* PbSiC2 [P3m1, no. 156], (11-20)-oriented surface, film 6.8 angstroms in thickness: rSCAN ionization potential 4.92 eV
* ordered In0.5Ga0.5Sb, film, in (11-20) orientation,, approx. thickness 9 Å, As instead of the outermost Sb: PBEsol ionization potential 4.91 eV
* BiMgK, film, in (100) orientation,, approximately 7 Å thick, indexed in the ordered unit cell, with In on the outermost K sites: HSE06 ionization potential 4.72 eV
* ordered GeS0.25Te0.25Se0.5, 2D sheet: LDA (remark: doubtful) ionization potential 4.34 eV
* PtSnS4 [C2/m, no. 12], 2D sheet, 3 monolayers: MS2 ionization potential 6.24 eV
* GeSb2Te4 [R3m], sheet, 1 layer: r²SCAN+rVV10 (remark: doubtful) ionization potential 5.22 eV
* ordered Al0.4In0.2Ga0.4P0.6As0.4 [Cm, no. 8], (010)-oriented surface, film 8.0 angstroms in thickness: PBE ionization potential 5.32 eV
* GaN [R-3m, no. 166], (11-20)-oriented surface, film 6.3 angstroms in thickness: PBE+D3(BJ) ionization potential 4.13 eV; vs lab value: GaN (P63mc): ionisation energy 7.5 eV (p-type; sum of electron affinity and band gap)
* ordered Cd0.5Zn0.5Se [P3m1, no. 156], (11-20)-oriented surface, film 6.2 angstroms in thickness: HSE06@PBE ionization potential 6.46 eV
* Pb4S3O, 2D sheet: PBEsol ionization potential 3.91 eV
* galena (PbS) [Fm-3m], (001) surface, 17.7 Å film: HSE06 ionization potential 4.69 eV; vs lab value: PbS (Fm-3m): ionisation energy 5 eV (photoemission threshold)
* c-BN, (110)-oriented surface, film 7.6 angstroms in thickness: PBEsol ionization potential 6.63 eV
* Ta2O5 [Cmmm, no. 65], (010)-oriented surface, film 19.7 angstroms in thickness: PBE ionization potential 5.61 eV
* SnPbO2 [P21/m, no. 11], 2D sheet, 2 monolayers: r2SCAN ionization potential 4.35 eV
* ilmenite-type NaNbO3 [R-3], (10-11) surface, 17.7 Å film: HSE06@PBE ionization potential 7.71 eV
* GaAlTe2 [P3m1], sheet, 1 layer: HSE06@PBE (remark: doubtful) ionization potential 5.87 eV
* SnSi2Ge3 [Imm2, no. 44], (010)-oriented surface, H-passivated thin film, t = 12.1 Å: r2SCAN ionization potential 4.27 eV
* 2H-WS2, 2D sheet, 5 monolayers: HSE06@PBE ionization potential 5.33 eV; vs lab value: WS2 (R3m): ionisation energy 5.74 eV (film, 1 layer)
* SiGeO4 [P21], (100) surface, 13.2 Å film: HSE06 ionization potential 7.82 eV
* trigonal NbLiO3, (11-20)-oriented surface, film 7.7 angstroms in thickness: HSE06@PBE ionization potential 8.33 eV
* MgGaInO4 [R3m, no. 160], (11-20)-oriented surface, film 6.7 angstroms in thickness: PBEsol ionization potential 6.13 eV
* InAlCTe [R3m], (11-20) surface, 7.2 Å film: PBE ionization potential 4.84 eV
* Ga3P2As [P3m1, no. 156], (11-20)-oriented surface, film 3.9 angstroms in thickness: HSE06@PBE ionization potential 5.87 eV
* TaAlO4 [C2/m, no. 12], (100)-oriented surface, film 17.4 angstroms in thickness: PBEsol ionization potential 7.62 eV
* Cd3SSe2 [Imm2, no. 44], (010)-oriented surface, film 6.4 angstroms in thickness: HSE06@PBE ionization potential 6.31 eV
* BiSbS3 [R3m, no. 160], 2D sheet, 1 ML: LDA (remark: doubtful) ionization potential 6.41 eV
* Cs2SnI6 [Fm-3m], (111) surface, 13.3 Å film: r²SCAN+D3(BJ)-ATM ionization potential 5.87 eV; vs lab value: Cs2SnI6 (Fm-3m): ionisation energy 5.92 eV (approximate value, X-ray photoelectron spectroscopy)
* 3R-MoSSe, 2D sheet, 2 monolayers: PBE+D3(BJ) (remark: doubtful) ionization potential 5.75 eV
* Ga5PAs4 [R3m], (11-20) surface, 6.0 Å film: LAK ionization potential 5.33 eV
* Sc4YN5 [I4/m, no. 87], (110)-oriented surface, film 15.3 angstroms in thickness: LAK ionization potential 4.17 eV
* MgAgAs-type PtTiGe, (110)-oriented surface, film 10.5 angstroms in thickness: PBEsol ionization potential 4.34 eV
* ordered Ba0.75Sr0.25FI, 2D sheet: PBE+D3(BJ) (remark: doubtful) ionization potential 6.79 eV